DFT results

Task: estimate the r²SCAN result for Na₂PdS₂ (Cmc2₁).
Answer: average volume per atom 19.8 Å3/atom

Experimentally, HfN (Fm-3m) has a volume of 11.53 Å³/atom (diffraction).
Q: What does revTPSS give for rock salt HfN (Fm3̄m)?
A: The average volume per atom is 11.6 Å3/atom.

Task: estimate the r2SCAN+rVV10 result for Ag₂SnSeS₂ (Imm2).
Answer: average volume per atom 25.1 Å3/atom

Task: estimate the r2SCANh result for MgHgSi2P4 (I-4).
Answer: average volume per atom 20.9 Å3/atom

Task: estimate the r²SCAN result for Pb₄Bi (R3̄m).
Answer: average volume per atom 31.3 Å3/atom

Q: What does r²SCAN give for YNiO3 (Pnma)?
A: The average volume per atom is 10.5 Å3/atom.

Q: What does r²SCAN give for Mn₂CoRu (F4̄3m)?
A: The average volume per atom is 13.2 Å3/atom.

Q: What does r2SCAN+rVV10 give for rock salt BaO (Fm3̄m)?
A: The average volume per atom is 21.0 Å3/atom.

Task: estimate the r²SCAN result for NaCa₈SmTi₁₀Si₁₀O₅₀ (P1).
Answer: average volume per atom 11.5 Å3/atom

Q: What does r²SCAN give for Sc₆Ga₂N (Fm3̄m)?
A: The average volume per atom is 18.8 Å3/atom.

Q: What does r²SCAN give for Ag₁₆Hg₇Ge₈NbS₃₂ (P1)?
A: The average volume per atom is 23.2 Å3/atom.

In the lab, CsNdTe2 (R-3m) shows a volume of 40.78 Å³/atom (diffraction).
Task: estimate the r2SCAN+rVV10 result for CsNdTe₂ (R3̄m).
Answer: average volume per atom 41.1 Å3/atom

Task: estimate the r2SCAN+rVV10 result for Mg₂HgCdSe₄ (I4̄2m).
Answer: average volume per atom 27.3 Å3/atom

Q: What does HSE give for Zn₂FeV₃O₁₁ (P1̄)?
A: The average volume per atom is 12.2 Å3/atom.

Q: What does r2SCAN+rVV10 give for Zn2Sn2SbAs3 (C2)?
A: The average volume per atom is 26.4 Å3/atom.

Task: estimate the r2SCAN+U result for Y2MnSe4 (Fd-3m).
Answer: average volume per atom 28.0 Å3/atom

Task: estimate the r2SCAN+rVV10 result for ZrFeSi (Pnma) (nonmagnetic calculation).
Answer: average volume per atom 14.6 Å3/atom

Task: estimate the r2SCAN+rVV10 result for Ti₄N₃ (P6₃mc).
Answer: average volume per atom 10.6 Å3/atom

Q: What does r2SCAN+rVV10 give for CuCrAs₂Se₆ (C2)?
A: The average volume per atom is 23.2 Å3/atom.

Task: estimate the r2SCAN+rVV10 result for AgBiBr₄ (P2/c).
Answer: average volume per atom 31.0 Å3/atom

Q: What does r²SCAN give for Zn₁₅PtO₁₆ (Cm)?
A: The average volume per atom is 12.0 Å3/atom.

Q: What does r2SCAN+rVV10 give for Li₂PdBr₄ (C2/m)?
A: The average volume per atom is 23.1 Å3/atom.

Q: What does HSE06+D3 give for Ag₂HgGeTe₃S (Cm)?
A: The average volume per atom is 28.0 Å3/atom.

Q: What does HSE give for LiSi2N3 (Cmc21)?
A: The average volume per atom is 9.7 Å3/atom.

Q: What does r²SCAN give for Mg₃AgAu₆ (P2₁/m)?
A: The average volume per atom is 17.4 Å3/atom.

Q: What does r²SCAN give for Bi₁₀Te₃ (R3̄m)?
A: The average volume per atom is 36.5 Å3/atom.

Task: estimate the r2SCAN+U result for Co8(BO4)(PO4)3F4 (P1).
Answer: average volume per atom 10.7 Å3/atom

Experimentally, CsPrHgSe3 (Cmcm) has a volume of 31.99 Å³/atom (153 K, diffraction).
Task: estimate the r2SCAN+rVV10 result for CsPrHgSe3 (Cmcm).
Answer: average volume per atom 32.6 Å3/atom

Experiment gives YFeO3 (Pnma) a volume of 11.19 Å³/atom (diffraction).
Q: What does r2SCAN+U give for orthorhombic YFeO₃?
A: The average volume per atom is 11.3 Å3/atom.

Task: estimate the HSE result for CaV₂O₆ (C2/m).
Answer: average volume per atom 15.1 Å3/atom

Task: estimate the r²SCAN result for ErNbO₄ (C2/c).
Answer: average volume per atom 12.0 Å3/atom

Task: estimate the r²SCAN result for ZrTi2Al (Amm2).
Answer: average volume per atom 18.2 Å3/atom